[DFT (r2SCAN)] Ga₂AlP₃ in Cmc2₁: calculated density = 3.52 g/cm³, energy relative to competing phases = 11 meV atom⁻¹, cohesive energy E_c = 3.83 eV per atom
[DFT (r2SCAN)] LuNiB4 in I4/mmm, interstitial H: binding energy E_b of one inserted H atom = 0.02 eV, V(host + one H atom) − V(host) = 2.3 Å³, difference in total cell magnetic moment (with minus without one interstitial H atom) = 0.00 μB
[DFT (r2SCAN)] Cs₄SrHgF₈ in P4/mbm: calculated density = 4.98 g/cm³, energy relative to competing phases = 11 meV atom⁻¹, cohesive energy E_c = 3.78 eV per atom
[DFT (r2SCAN)] pyrochlore Tl₂Mn₂O₇: maximum atomic magnetic moment μ_max = 2.55 μB, volume magnetization μ_0M = 0.58 T, ferromagnetic stabilization energy relative to the lowest competing magnetic order = 5 meV per magnetic atom [expt.: ordered moment = 2.907 μB (for Mn, neutron powder diffraction), saturation magnetisation = 0.4 T]
[r2SCAN+rVV10] ZnBe3Se4 in I-42m, (110) surface: γ_surf = 0.66 J m⁻²
[DFT-LDA] Ir₂Pd in P3̄m1: volume = 13.9 Å3/atom
[r2SCAN+rVV10] HgSnAs₂ in I4̄2d: volume = 28.1 Å3/atom
[r2SCANh] Ba₃Si₂Te₂ in P2/c: net spin moment = 0.00 μ_B/atom
[r2SCAN+rVV10] Na₂Ti₄O₉ in P3̄c1: ΔE_f = -3.12 eV per atom
[DFT (r2SCAN)] Co₂TlAs₂ in I4/mmm: calculated density = 8.19 g/cm³, cohesive energy E_c = 3.54 eV per atom, density of states at the Fermi level = 0.56 per eV per atom
[hybrid DFT (HSE06)] BP in R3m: ΔE_f = -0.49 eV per atom [expt.: BP (F-43m): formation enthalpy = -115 kJ/mol (give or take 0.024, from β-rhombohedral boron and white phosphorus, at 298 K, by fluorine combustion calorimetry)]
[hybrid DFT (HSE06)] CsCu2TaS4 in Ama2: computed smallest direct gap = 3.22 eV, computed E_gap with SO coupling = 3.13 eV